Calculated properties

Q: What does PBE give for ScAlN2 (space group I41/amd) (at 9 GPa)?
A: The enthalpy difference with respect to the P4/mmm structure is -63.53 meV per atom.

Task: estimate the PBEsol result for rock-salt SrSe (space group Fm-3m) (+1% biaxial strain in the (001) plane) (remark: without LO-TO splitting).
Answer: highest phonon wavenumber at q = 0 (without LO–TO splitting) 141 cm^-1
Experiment gives unstrained SrSe (Fm-3m) a zone-centre TO phonon of 141 cm⁻¹.

Task: estimate the BLYP result for Ga2NP (space group R3m) (at 3 GPa).
Answer: density of states within about 0.2 eV of the Fermi energy 0.076 states/eV per atom

Q: What does HSE06 give for CsNaMnH6 (space group F-43m)?
A: The total magnetic moment per atom is 0.33 μB per atom.

Task: estimate the PBEsol result for Cd4S2SeTe (space group Cm) (-1.5% uniaxial strain along [010]).
Answer: atomic volume 27.7 Å^3/atom

Q: What does PBE give for Zr3GeO8 (space group P-4m2)?
A: The calculated Eg (direct) is 1.068 eV.

Task: estimate the PBE result for diamond (C).
Answer: ν_VRH 0.073, empirical Vickers hardness estimate 78.29 GPa, polycrystalline longitudinal sound velocity 17.94 km/s, S-wave velocity of the polycrystalline material 12.18 km/s and θD from the mean sound velocity 2213 K
Measurements on it find a Poisson's ratio of 0.07 (diamond, 298 K), a Vickers hardness of 7000 kgf/mm² (diamond), a longitudinal speed of sound of 18000 m/s (diamond, average value), a transverse speed of sound of 12300 m/s (diamond) and a Debye temperature of 2200 K (diamond, approximate value).

Task: estimate the r2SCAN result for NbCoSi (space group P-62m) (+2.25% [0001]/[1-100] shear strain).
Answer: mean nearest-neighbour distance 2.426 Å, min. Si–1NN distance 2.344 Å and longest Si bond length in the first coordination shell 2.620 Å

Task: estimate the r2SCAN+D3(BJ) result for MgCdTe2 (space group P-4m2).
Answer: atomic volume 33.7 Å^3/atom

Q: What does PBE give for B2NP (space group Cm) ((001) plane strained biaxially by -0.75%)?
A: The calculated bandgap energy is 0.78 eV.

Q: What does PET-MAD-S 1.6 (machine-learned potential) give for Al3PAsSb (space group P3m1) ((0001) plane strained biaxially by -4.5%)?
A: The total energy per atom referenced to zero strain is 45.39 meV per atom and the mean in-plane normal stress in the tension-positive convention is -7.112 GPa.

Q: What does MACE-MPA-0+D3(BJ) (machine-learned potential) give for WZ GaAs (uniaxial strain ∥ [0001]: +1.5%) (remark: without LO-TO splitting)?
A: The highest phonon wavenumber at q = 0 (without LO–TO splitting) is 254 cm^-1.
Experiment gives GaAs (P63mc) a highest zone-centre phonon of 267 cm⁻¹ (nanostructure, Raman scattering at room temperature).